First-principles data

AM05 run on Sn₂VTa (space group No. 107) finished: calculated bandgap = 0.00 eV
PET-OMAD-S (machine-learned potential) run on InGa2PAs2 (space group Imm2) finished: atomic volume = 23.6 Å³ per atom
r²SCAN+SOC run on In₂C₃N₆ (space group No. 167) finished: atomic volume = 14.1 Å³ per atom
PBEsol run on TiGaSb (space group P4/nmm) finished: atomic volume = 18.7 Å³ per atom
WC run on CaO₂ (space group No. 15), uniaxial [010] strain of +1% finished: atomic volume = 12.2 Å³ per atom
PBEsol run on Sc4ZrO4 (space group I4/m) finished: atomic volume = 12.2 Å³ per atom
r²SCAN run on TaAs₂ (space group No. 180), at p = 10 GPa (remark: without LO-TO splitting) finished: ω_max(Γ) = 231 cm-1 [experimental value: TaAs2 (monoclinic, C2/m) at ambient pressure: highest zone-centre phonon = 286.3 cm⁻¹ (single crystal, 10 K, polarized Raman scattering)]
r²SCAN run on CaZnBiH (space group P3m1) (remark: doubtful) finished: static dielectric constant κ = 25.6